Calculated properties

BeMoN$_2$ [No. 186], (0001) slab by r²SCAN (remark: may be polar) → γ$_{surf}$ 2.33 J/m^2
Ir4GaAl3 [P4/mmm] by r²SCAN → mass per unit volume 14.12 g/cm³, signed distance to the hull of all other phases (positive above) 6 meV per atom, E$_{coh}$ 6.15 eV atom⁻¹, total DOS at the Fermi energy 0.20 per eV per atom
defect zinc-blende P$_4$Si$_3$, (100) slab by r²SCAN → valence band maximum below the vacuum level 5.34 eV
Dy$_3$Ga$_3$O$_{12}$Sc$_2$ [No. 142] by r²SCAN (remark: 4f moments left out) → net magnetic moment μ 0.00 Bohr magnetons per atom
InPt$_5$Si [No. 123] by r²SCAN → net magnetic moment μ 0.00 Bohr magnetons per atom
cuspidine-type Ga$_2$La$_4$O$_9$, (11-1) slab by r²SCAN (remark: on (11−1), nearest to O) → kinetic barrier to dissociation of surface-bound H$_2$ with the r2SCAN meta-GGA 0.13 eV, TS energy for H$_2$ bond scission calculated with the r2SCAN meta-GGA -0.05 eV
Mg3ZnO4 [Cmmm], Li on Mg's site by the study of a defect (r²SCAN, against HSE06's band edges) → defect formation energy E$_f$ (E$_F$ at midgap, most favorable chemical potentials) -0.55 eV
As$_2$F$_6$O$_6$Sb$_2$Zn$_3$ [No. 42] by r²SCAN+rVV10 → mass per unit volume 5.11 g/cm³, signed distance to the hull of all other phases (positive above) 9 meV per atom, E$_{coh}$ 4.02 eV atom⁻¹
NiAs-type IrSn, (21-30) slab by r²SCAN → γ$_{surf}$ 1.56 J/m^2
Si5O4Se6 [C2221] by r²SCAN → mass per unit volume 2.64 g/cm³, signed distance to the hull of all other phases (positive above) 60 meV per atom, E$_{coh}$ 4.79 eV atom⁻¹
AgMgBeAlTe4 [P3m1] by HSE06 with spin-orbit coupling where it matters, averaged at 300 K, over all directions → average effective mass of holes with the HSE06 hybrid functional 0.55 m0
B$_2$Pt$_5$Sr$_2$ [No. 123] by LDA → net magnetic moment μ 0.00 Bohr magnetons per atom
MnMoN$_2$ [No. 57], (011) slab by r²SCAN (remark: perhaps lowered by a distortion) → γ$_{surf}$ 2.35 J/m^2
BiAsO4 [I41/amd] by r²SCAN+rVV10 → mass per unit volume 6.83 g/cm³, signed distance to the hull of all other phases (positive above) 35 meV per atom, E$_{coh}$ 4.30 eV atom⁻¹; vs observed: BiAsO4 (rooseveltite, monazite type, P21/c): density = 6.86 g/cm³
AgO (silver(II) oxide) [No. 14] by r²SCAN → formation energy per atom -0.16 eV atom⁻¹; vs observed: formation enthalpy = -12 kJ/mol (at 298 K)
CuAl2-type NiTa$_2$ by r²SCAN → mass per unit volume 15.06 g/cm³, signed distance to the hull of all other phases (positive above) -58 meV per atom, E$_{coh}$ 7.11 eV atom⁻¹, total DOS at the Fermi energy 0.85 per eV per atom
RbTlMgSnO4 [R3c] by HSE06 → net magnetic moment μ 0.00 Bohr magnetons per atom
MoO$_7$Te$_2$ [No. 31] by r²SCAN+rVV10 → mean atomic volume 15.4 Å^3/atom; vs observed: MoO7Te2 (P21/c): volume = 14.51 Å³/atom (diffraction)
N$_2$ScTi [No. 194], (20-21) slab by r²SCAN → γ$_{surf}$ 2.13 J/m^2
Cs$_2$O$_{24}$Si$_4$Sr$_3$Te$_4$ [No. 148] by r²SCAN+rVV10 → mass per unit volume 4.81 g/cm³, signed distance to the hull of all other phases (positive above) 42 meV per atom, E$_{coh}$ 5.09 eV atom⁻¹
Au$_2$CsSb$_2$Th [No. 194], (0001) slab by r²SCAN → γ$_{surf}$ 0.34 J/m^2
LiO$_6$SbSnZn [No. 34] by r²SCAN+rVV10 → calculated band gap 2.86 eV
Hf$_3$Sb$_2$ [No. 139] by r²SCAN → bulk modulus B$_0$ 98 GPa
NaO$_2$Tl [No. 166] by HSE06 → mean atomic volume 13.4 Å^3/atom
Ni2PtAl2Si [P-3m1] by r²SCAN → bulk modulus B$_0$ 179 GPa
CdAl$_2$O$_4$ (cadmium aluminate) [No. 62] by r²SCAN → mean atomic volume 9.4 Å^3/atom
BrInPb$_2$Te$_2$ [No. 71] by r²SCAN+rVV10 → mean atomic volume 34.3 Å^3/atom
CsSc13Ti6S32 [P2/m] by r²SCAN+rVV10 → net magnetic moment μ 0.00 Bohr magnetons per atom
Hg$_2$MgTe$_3$ [No. 156] by the study of doping limits (r²SCAN+rVV10, against HSE06's band edges) → VBM-referenced Fermi energy at the hole-doping limit -0.09 eV, E$_C$ − E$_F$ at the n-type doping limit -0.41 eV
K2CdTe2 [Ibam] by r²SCAN+rVV10 → shear modulus 7 GPa, Young's modulus (Y) 19 GPa
Al2O3 [C2/c], (100) surface by PBEsol → γ$_{surf}$ 1.54 J/m^2; vs observed: Al2O3 (phase not stated): mean surface energy = 0.905 J/m² (face)
Al$_3$SbTe$_3$ [No. 8] by HSE06 → calculated minimum direct band gap 1.74 eV, calculated E$_{gap}$ with SO coupling 1.45 eV